With DFT (PBEsol), we obtain for the Hf3Co2Zn3(10-10) surface (space group P-62m) (slab thickness = 17.4 Å) a work function of 3.97 eV. Calculations on a film, in (100) orientation, of HfPt2Cu (~8 Å thick ({110} of the parent tetragonal lattice), outermost Cu replaced by Li) with DFT (PBEsol) yield a work function of 4.27 eV. With TASK, we obtain for a (100) film of RuB2 (about 10 Å thick, with Ir for the outermost Ru) a work function of 5.04 eV. With r2SCAN+rVV10, we obtain for the (110) surface of WMoAl2 (space group P4mm) (9.1 Å film) a work function of 4.57 eV. Calculations on a (10-10) film of Ca2Ag (about 7 Å thick, with Sr for the outermost Ca) with SCAN+rVV10 yield a work function of 2.56 eV. With hybrid DFT (HSE06), we obtain for the Au3In3Sn(0001) surface (space group R-3) (slab thickness = 11.3 Å) a work function of 4.16 eV. With hybrid DFT (HSE06), we obtain for the Cs2TaBr6(0001) surface (space group P-3m1) (slab thickness = 12.5 Å) a work function of 3.35 eV. Calculations on the CaRh2Si2(100) surface (space group I4/mmm) (slab thickness = 4.0 Å) with SCAN+rVV10 yield a work function of 4.17 eV. Calculations on the Mg4La2AuAg(110) surface (space group Amm2) (slab thickness = 8.0 Å) with WC yield a work function of 2.91 eV. With hybrid DFT (HSE06), we obtain for the IrPdZnSn(100) surface (space group I-4m2) (slab thickness = 6.2 Å) a work function of 4.47 eV. Measurements on NiSi (Pnma) find a work function of 4.84 eV. Calculations on the MnP-type NiSi(001) surface (space group Pnma) (slab thickness = 13.8 Å) with DFT (r2SCAN) yield a work function of 4.51 eV. Calculations on a film, in (100) orientation, of Ba6CaMg (~10 Å thick ({110} of the parent tetragonal lattice), outermost Ca replaced by Eu) with DFT (r2SCAN) (remark: doubtful: the cell isn't fully relaxed) yield a work function of 2.44 eV. Calculations on the (10-10) surface of La6IrSn2 (space group P-62m) (7.3 Å film) with HISS yield a work function of 2.59 eV. With DFT (PBEsol), we obtain for the CaLa2Pt2(100) surface (space group P4/mbm) (slab thickness = 7.9 Å) a work function of 2.73 eV. With AM05, we obtain for the Sb4SeTe5(100) surface (space group Imm2) (slab thickness = 8.7 Å) a work function of 4.07 eV. With DFT (r2SCAN), we obtain for the PdAgF4(001) surface (space group P21/c) (slab thickness = 5.6 Å) a work function of 7.19 eV. With DFT (r2SCAN), we obtain for the CeCoC2(010) surface (space group Cc) (slab thickness = 7.8 Å) a work function of 2.99 eV. Calculations on the HfTiPd4Al2(11-20) surface (space group P-6m2) (slab thickness = 8.4 Å) with DFT (r2SCAN) yield a work function of 4.47 eV. Calculations on the BaMgAu(101) surface (space group P4/nmm) (slab thickness = 7.9 Å) with hybrid DFT (HSE06) yield a work function of 3.27 eV. Calculations on the MgRh4Se8(001) surface (space group F-43m) (slab thickness = 10.4 Å) with hybrid DFT (HSE06) yield a work function of 5.86 eV. Calculations on the (110) surface of MgPd2Cu (space group Fm-3m) (4.3 Å film) with DFT (PBEsol) yield a work function of 4.34 eV. Calculations on the WNiAl(100) surface (space group Cmmm) (slab thickness = 8.1 Å) with SOGGA yield a work function of 4.52 eV. Calculations on the Sc2FeC2(010) surface (space group C2/m) (slab thickness = 9.2 Å) with DFT (PBEsol) yield a work function of 3.79 eV. With DFT (r2SCAN), we obtain for a Sc-on-Zr substitution in a sheet of Hf2ZrS4Se2 (on 1 of 4 sublattice sites) (remark: doubtful) a work function of 6.74 eV. Calculations on the (0001) surface of RhPt3Sb8 (space group R-3) (3.7 Å film) with SOGGA yield a work function of 4.48 eV. With SG4, we obtain for the Sr2Ca6Ir(111) surface (space group Fm-3m) (slab thickness = 19.5 Å) a work function of 2.69 eV. With HSE12, we obtain for the Y3RhIn2Al3(10-10) surface (space group P-62m) (slab thickness = 6.2 Å) a work function of 3.33 eV. With DFT (PBEsol), we obtain for the Ti5Sb(010) surface (space group Cmmm) (slab thickness = 13.0 Å) a work function of 4.53 eV. With hybrid DFT (HSE06), we obtain for the Hf2AlB6(10-10) surface (space group P6/mmm) (slab thickness = 18.5 Å) a work function of 4.40 eV. Calculations on the (100) surface of HfPt2Si2 (space group I4/mmm) (5.9 Å film) with DFT (PBEsol) yield a work function of 4.75 eV. In the lab, PdSe2 (puckered pentagonal layered, Pbca) shows a work function of 4.88 eV (film, 20 layers, Kelvin probe force microscopy). With vdW-DF-cx, we obtain for the (010) surface of PdSe2 (space group Pa-3) (6.0 Å film) (remark: doubtful) a work function of 5.13 eV. Calculations on the SrLaAu3(001) surface (space group Cmcm) (slab thickness = 6.9 Å) with DFT (r2SCAN) yield a work function of 3.13 eV.